At the PET-OMat-S (machine-learned potential) level, HFeSe2 [Pnnm] (+1% biaxial strain in the (001) plane) shows a volume of 14.3 Å³/atom.

At the DFT (PBE) level, CrO2 [P42nm] (remark: not the ground state) shows a volume of 9.6 Å³/atom. As measured, CrO2 (P42/mnm) has a volume of 9.50 Å³/atom (diffraction).

At the PBEsol+D3(BJ) level, Hg₇S₄Se₃ [R3m] shows a volume of 25.7 Å³/atom.

According to DFT (PBE), fcc copper has a volume of 12.2 Å³/atom. In the lab, it shows a volume of 11.49 Å³/atom (180 K, diffraction).

According to DFT (PBE), ordered NiGe₀.₂₅Si₀.₇₅ [Pm] (pressure: 4 GPa) has a volume of 12.3 Å³/atom.

At the DFT (PBE) level, Ag2GaAlO4 [P-6m2] shows a volume of 11.9 Å³/atom.

According to rev-vdW-DF2, BiAgNH [R3m] has a volume of 15.9 Å³/atom.

According to optB88-vdW, InAu₂ [P6₃/mmc] (pressure: 2.5 GPa) has a volume of 19.5 Å³/atom.

At the DFT (r2SCAN) level, CsGeBrI₂ [P4/mmm] shows a volume of 39.5 Å³/atom.

At the DFT (LDA) level, VMnAs₂Br₂ [Pm] (remark: doubtful) shows a volume of 18.3 Å³/atom.

According to DFT (PBEsol), Mg8S3Se5 [R3m] has a volume of 24.7 Å³/atom.

At the MACE-MPA-0 (machine-learned potential) level, CdMnGeO4 [Imma] (-1.2% biaxial strain in the (001) plane) shows a volume of 12.5 Å³/atom.

According to DFT (r2SCAN), Si₃C [P3m1] has a volume of 15.0 Å³/atom.

According to PET-OMat-S+D3(BJ) (machine-learned potential), In2Ga2Se3Te [P3m1] (-1.5% biaxial strain in the (0001) plane) has a volume of 27.6 Å³/atom.

According to vdW-DF-cx, wurtzite indium mononitride [P6₃mc] has a volume of 16.1 Å³/atom. As measured, it has a volume of 15.39 Å³/atom (diffraction).

At the DFT (r2SCAN) level, SnSi₅C₆ [P3m1] ((10-10) in-plane biaxial strain of +0.75%) shows a volume of 11.4 Å³/atom.

At the DFT (PBE) level, CsKHfF6 [P3m1] (-2.4% biaxial strain in the (0001) plane) shows a volume of 18.3 Å³/atom.

At the PET-OMAD-S (machine-learned potential) level, Cu₂NI [I-4m2] (pressure: 8 GPa) shows a volume of 17.8 Å³/atom.

According to PET-OMat-S (machine-learned potential), AlGaIn₂N₄ [Pm] (ε_[010] = -1%, uniaxial) has a volume of 13.5 Å³/atom.

According to PBE+D3(BJ), Sc₂Se₂Te [R3m] ((0001) in-plane biaxial strain of -1.5%) has a volume of 24.1 Å³/atom.

At the SevenNet-0+D3(BJ) (machine-learned potential) level, Li2HgGeO4 [C2221] (+1.5% uniaxial strain along [010]) shows a volume of 12.8 Å³/atom.

According to DFT (PBEsol), ordered Sc₀.₂₅Al₀.₇₅N [Pm] has a volume of 11.4 Å³/atom.

At the PET-OMat-S (machine-learned potential) level, rock-salt lanthanum monosulphide [Fm-3m] shows a volume of 25.4 Å³/atom. As measured, it has a volume of 24.24 Å³/atom (diffraction).

At the MACE-MPA-0+D3(BJ) (machine-learned potential) level, BiLiSe₂ [P4mm] shows a volume of 24.3 Å³/atom.

At the DFT (PBEsol) level, GeSc₂SeTe₃ [Imm2] shows a volume of 26.6 Å³/atom.

According to DFT (PBE), lautite (CuAsS) [Pnma] ((010) in-plane biaxial strain of -1%) has a volume of 19.8 Å³/atom. As measured, unstrained CuAsS (Pnma) has a volume of 19.37 Å³/atom (diffraction).

According to PET-OMat-S (machine-learned potential), ordered W₀.₇₅Mo₀.₂₅O₃ [Cm] (ε_[100] = +1.2%, uniaxial) has a volume of 14.4 Å³/atom.

According to DFT (PBEsol), WTi2 [I4/mmm] (-1.5% biaxial strain in the (001) plane) has a volume of 15.8 Å³/atom.

At the DFT (PBE) level, L11 CuPt (pressure: 12 GPa) shows a volume of 13.3 Å³/atom.

At the DFT (PBE) level, Nb3Co8Al [R3m] shows a volume of 12.5 Å³/atom.

According to DFT (PBE), elemental thallium [P6₃/mmc] has a volume of 31.1 Å³/atom. Measurements on it find a volume of 28.04 Å³/atom (5 K, diffraction).

At the PET-MAD-S 1.6+D3(BJ) (machine-learned potential) level, CuAu-ordered GaAs₀.₅Sb₀.₅ shows a volume of 25.3 Å³/atom.